Calculated properties

At the r2SCAN meta-GGA level, B2 RuAl (Pm-3m) shows a volume of 13.3 Å³/atom. When it is measured, the volume is 13.39 Å³/atom (diffraction).

According to DFT (PBEsol), Al1 As1 ((111) in-plane biaxial strain of -0.8%) has a volume of 22.7 Å³/atom. In the lab, unstrained Al1 As1 (F-43m) shows a volume of 22.67 Å³/atom (diffraction).

According to EAM (force field), alpha-Zr (P63/mmc) has a volume of 23.4 Å³/atom. When it is measured, the volume is 23.28 Å³/atom (diffraction).

According to DFT (PBEsol), tetragonal LiBO2 has a volume of 7.2 Å³/atom. In experiments on LiBO2 (P21/c), the volume is 9.26 Å³/atom (diffraction).

At the SevenNet-l3i5 (machine-learned potential) level, L11 PtAg shows a volume of 16.6 Å³/atom.

At the r2SCAN+SOC level, zinc-blende PbS shows a volume of 35.8 Å³/atom. As measured, PbS (Fm-3m) has a volume of 26.15 Å³/atom (diffraction).

At the DFT-LDA level, VFe2Al (Fm-3m) shows a volume of 10.9 Å³/atom.

At the optB88-vdW level, B2 CuPd (Pm-3m) shows a volume of 13.9 Å³/atom. When it is measured, the volume is 13.34 Å³/atom (diffraction).

At the r2SCAN meta-GGA level, Nb1 Ta1 W2 (P4/mmm) shows a volume of 16.8 Å³/atom.

At the DFT (PBEsol) level, zinc-blende ZnS (F-43m) shows a volume of 19.2 Å³/atom. Experimentally, ZnS (F-43m) has a volume of 19.09 Å³/atom (diffraction).

At the PET-OMAD-S (machine-learned potential) level, hexagonal close-packed Zn shows a volume of 14.2 Å³/atom. In the lab, it shows a volume of 15.21 Å³/atom (diffraction).

According to AM05, WC-type MoP has a volume of 14.0 Å³/atom. Measurements on it find a volume of 14.35 Å³/atom (diffraction).

At the DFT (PBEsol) level, GaAl3As4 (R3m) shows a volume of 22.9 Å³/atom.

According to DFT (PBE), Al1 N4 Sc3 (I4/mmm) has a volume of 10.8 Å³/atom.

At the PET-OMat-S (machine-learned potential) level, Ca1 Sn1 (Cmcm) shows a volume of 30.8 Å³/atom.

According to DFT-LDA, alpha-LiAlO2 (R-3m) has a volume of 7.8 Å³/atom. Experiment gives LiAlO2 (P41212) a volume of 10.52 Å³/atom (diffraction).

At the DFT (PBEsol) level, wurtzite GeC (P63mc) shows a volume of 12.0 Å³/atom.

According to vdW-DF-C09, B1 ScSe has a volume of 20.0 Å³/atom. Experimentally, it has a volume of 20.09 Å³/atom (diffraction).

At the DFT (PBEsol) level, MgZnO2 (P-6m2) (+2% uniaxial strain along [1-100]) shows a volume of 11.2 Å³/atom.

According to RPBE, Ga1 N2 Sc1 (R-3m) has a volume of 10.9 Å³/atom.

At the DFT (PBEsol) level, Se1 Zn1 shows a volume of 22.4 Å³/atom. Measurements on it find a volume of 22.55 Å³/atom (diffraction).

At the r2SCAN meta-GGA level, Al5 Nb1 Ta1 Ti1 (P4/mmm) shows a volume of 16.1 Å³/atom.

According to DFT (PBEsol), LiBC (P63/mmc) (-0.5% uniaxial strain along [1-100]) has a volume of 7.5 Å³/atom.

According to MS2, rock-salt LiH has a volume of 7.9 Å³/atom. Experiment gives LiH (Fm-3m) a volume of 8.45 Å³/atom (diffraction).

According to DFT (PBE), Pt (Fm-3m) has a volume of 15.6 Å³/atom. Experimentally, it has a volume of 15.09 Å³/atom (diffraction).

At the DFT (PBEsol) level, rock-salt NbC (Fm-3m) (at 2.5 GPa) shows a volume of 10.9 Å³/atom. In the lab, NbC (Fm-3m) at ambient pressure shows a volume of 11.16 Å³/atom (diffraction).

At the LAK level, B2 SbIn shows a volume of 29.2 Å³/atom. In the lab, SbIn (F-43m) shows a volume of 34.12 Å³/atom (diffraction).

At the DFT (PBEsol) level, elpasolite Cs2AgSbCl6 (at 4 gigapascals) shows a volume of 26.7 Å³/atom. Experimentally, Cs2AgSbCl6 (Fm-3m) at ambient pressure has a volume of 30.32 Å³/atom (213 K, diffraction).

At the GFN1-xTB (tight binding) level, As1 Ga1 ((111) in-plane biaxial strain of -3%) shows a volume of 23.1 Å³/atom. When unstrained As1 Ga1 (F-43m) is measured, the volume is 22.59 Å³/atom (diffraction).

At the DFT (PBEsol) level, C1 O4 Zr1 (I41/amd) shows a volume of 9.3 Å³/atom.

At the r2SCAN meta-GGA level, δ-TiH2 (Fm-3m) (at 6 gigapascals) shows a volume of 6.9 Å³/atom. When TiH2 (Fm-3m) at ambient pressure is measured, the volume is 7.42 Å³/atom (diffraction).

According to DFT (PBEsol), Cd1 Te2 Zn1 (R3m) has a volume of 31.0 Å³/atom.